Simulation summary

Task: estimate the PBEsol result for Ge substituting for I (site 2 of 2) in a sheet of LiInI4O12 (1 in 8).
Answer: ionization potential 6.99 eV

Q: What does r2SCAN give for tetragonal Zr2MoRh (P4/mmm, #123)?
A: The lattice parameter a is 3.307 angstrom and the cell parameter along the c axis is 6.609 angstrom.

Q: What does PBE0-1/3 give for Li2RaGeTe2Se2 (Fmm2)?
A: The calculated bandgap is 3.01 eV.

Q: What does PET-OMat-S (machine-learned potential) give for CCr$_3$N$_6$W$_4$ (P3m1)?
A: The formation energy per atom is -0.35 eV atom⁻¹.

Task: estimate the LDA (VWN) result for a Ga$_{Pt}$ center in Au$_2$PtSc$_4$Zn (R-3m) (1 of 4 replaced).
Answer: electronic DOS in a window of about ±0.4 eV centered on the Fermi energy 0.805 states/eV per atom

Task: estimate the r2SCAN result for ordered BaSn$_{2.75}$Ge$_{0.25}$ (Imm2).
Answer: volume 31.2 A^3/atom

Task: estimate the rev-vdW-DF2 result for dinickel germanide (P6$_3$/mmc).
Answer: electronic DOS in a window of about ±0.4 eV centered on the Fermi energy 0.574 states/eV per atom

Q: What does r2SCAN give for a neutral As-on-In antisite in InAl3As4 (I212121) (32-atom cell, from the pure elements)?
A: The E$_f$ is 2.11 eV.

Q: What does BEEF-vdW give for In$_2$IrLa (Cmcm)?
A: The electronic DOS in a window of about ±0.2 eV centered on the Fermi energy is 0.529 states/eV per atom.

Q: What does r2SCAN give for a B$_{Pt}$ center in tetragonal platinum monosulfide (1 of 16 replaced)?
A: The energy of substitution is 3.11 eV.

Q: What does SevenNet-l3i5 (machine-learned potential) give for the (010) face of GeLa$_3$Pd$_3$ (Imm2) (film 6.5 angstroms in thickness)?
A: The E$_{surf}$ is 0.77 J/m2.

Task: estimate the r2SCAN result for a Ge$_{C}$ center in CLa$_2$MgMn (P4/mmm) (1 of 6 replaced).
Answer: energy of substitution 0.20 eV

Q: What does PBEsol give for the (101) surface of Sr2PdIn2Sn4 (I4/mmm) (22.7 Å film)?
A: The electronic DOS in a window of about ±0.2 eV centered on the Fermi energy is 0.516 states/eV per atom.

Q: What does sX-LDA give for BiSbTe$_3$ (C2/m)?
A: The electronic DOS in a window of about ±0.4 eV centered on the Fermi energy is 0.203 states/eV per atom.

Task: estimate the vdW-DF-C09 result for AlNZr$_6$ (R-3).
Answer: electronic DOS in a window of about ±0.2 eV centered on the Fermi energy 0.958 states/eV per atom

Task: estimate the PBEsol result for the (100) face of As$_2$BaNiTi (I-4m2) (film 8.0 angstroms in thickness) (remark: doubtful).
Answer: E$_{surf}$ 1.17 J/m2

Task: estimate the HSE06 result for Sc substituting for Cu in CuCNS (P63mc) (1 in 8).
Answer: calculated maximum gap around the Fermi energy 2.088 eV, calculated E$_{LUMO}$ − E$_{HOMO}$ 0.519 eV, total magnetization of the cell 2 μB and maximum site-projected spin moment 0.882 μB
Experiment gives undoped CuCNS (P63mc) a band gap of 3.6 eV.

Q: What does vdW-DF3-opt2 give for the (11-20) face of AgBa$_2$Sr (R3m) (film 9.0 angstroms in thickness) (remark: doubtful: it includes the strain energy of another functional's geometry)?
A: The E$_{surf}$ is 0.44 J/m2.

Q: What does r2SCAN give for the (010) face of HfO$_8$TiV$_2$ (Cmmm) (film 9.9 angstroms in thickness)?
A: The E$_{surf}$ is 0.77 J/m2.

Task: estimate the MACE-MPA-0 (machine-learned potential) result for the (10-10) face of CuInLu (P-62m) (film 12.6 angstroms in thickness).
Answer: E$_{surf}$ 1.13 J/m2

Task: estimate the r2SCAN result for a neutral P vacancy (site 1 of 4) in Al8P5Sb3 (Amm2) (32-atom cell).
Answer: mean outward NN displacement Δr around the defect -0.082 angstrom and largest host-atom relaxation distance 0.291 angstrom

Q: What does HSE06 give for PdPb2 (I4/mcm)?
A: The C$_{33}$ is 116.2 GPa, the C$_{44}$ is 15.15 GPa, the ν (Hill average) is 0.364, the longitudinal wave velocity of the polycrystalline aggregate is 2.888 km/s, the transverse acoustic velocity v$_T$ in polycrystalline form is 1.337 km/s and the Debye temperature from elastic constants is 156.6 K.
Experiment gives it a Debye temperature of 152 K (calorimetric, low-temperature specific heat).

Q: What does HSE06 give for the (11-20) face of Al$_3$Cu$_3$Ni (R3m) (film 4.0 angstroms in thickness)?
A: The electronic DOS in a window of about ±0.2 eV centered on the Fermi energy is 0.468 states/eV per atom.

Q: What does PBEsol give for Co$_3$SnTa$_2$ (P6$_3$/mmc)?
A: The electronic DOS in a window of about ±0.4 eV centered on the Fermi energy is 1.203 states/eV per atom, the G$_H$ is 86.89 GPa, the Hill-averaged Young's modulus is 231.9 GPa, the C$_{11}$ is 363.3 GPa, the C$_{12}$ is 151.7 GPa and the C$_{13}$ is 169.2 GPa.